compound	symmetry	system	observed	theory	remark	heat of formation [eV per atom]
TaSTe	R3m	-	-	PBE+D3(BJ)	-	-0.72
Mo₃WO₁₂	Amm2	isolated sheet, 1L	-	PBE	doubtful: it includes the strain energy of another functional's geometry	-1.90
SnGeTe₄	-	isolated sheet	-	PET-OMat-S (machine-learned potential)	-	0.00
Al₇P₃Sb₂As₂	P1	-	-	vdW-DF-cx	doubtful: it includes the strain energy of another functional's geometry	-0.42
ScTiC2	R-3m	-	-	r2SCAN	doubtful: it includes the strain energy of another functional's geometry	-0.69
MoTiPdS₆	Cm	isolated sheet, 1L	-	PBE	doubtful: it includes the strain energy of another functional's geometry	-0.70
MnCrIr6Si8	R3	-	-	RPBE	doubtful: it includes the strain energy of another functional's geometry	-0.45
6R-CaGe2	R-3m	-	-	PBEsol	-	-0.52
In5GaSe6	-	sheet	-	optB86b-vdW	doubtful: it includes the strain energy of another functional's geometry	-0.42
AlGa₃O₆	Cm	-	-	r2SCAN+D4	doubtful: it includes the strain energy of another functional's geometry	-2.46
Ba2ZrTiO6	P4/mmm	-	-	SevenNet-l3i5 (machine-learned potential)	-	-3.15
CoNiB	Ima2	-	-	MACE-MPA-0 (machine-learned potential)	-	-0.26
chalcopyrite GaAgSe₂	-	-	formation enthalpy -239.4 kJ/mol (298 K, EMF)	PBE	-	-0.45
NiIr₂Si₆	I4/mmm	-	-	vdW-DF-cx	doubtful: it includes the strain energy of another functional's geometry	-0.45
HfZr7N8	C2/m	-	-	r2SCAN+rVV10	doubtful: it includes the strain energy of another functional's geometry	-2.07
NbZrHfN₃	P2₁/m	-	-	PBE	-	-1.52
Mg3BrCl5	-	sheet	-	PET-MAD-S 1.6 (machine-learned potential)	-	-2.10
TiHfGe₂Si₂	F222	-	-	AM05	doubtful: it includes the strain energy of another functional's geometry	-0.56
cubic BAs	F4̄3m	-	-	LDA	doubtful: it includes the strain energy of another functional's geometry	-0.03
D0c AlPt₃	-	-	AlPt3 (P4/mbm): formation enthalpy -280 kJ/mol (quoted from the de Boer 1988 and Pretorius 1991 compilations)	PBEsol	-	-0.72
Zn2SiO4	Pbam	-	Zn2SiO4 (R-3): formation enthalpy -1636.7 kJ/mol (298 K)	r2SCAN+D3(BJ)	-	-2.13
Mo₂Se₂STe	-	isolated sheet	-	r2SCAN	-	-0.67
Y3In2AlGa2N8	Cm	-	-	PBE	doubtful: it includes the strain energy of another functional's geometry	-0.59
SnZrSe₄	P2/m	-	-	PET-OMAD-S (machine-learned potential)	doubtful: it includes the strain energy of another functional's geometry	-0.79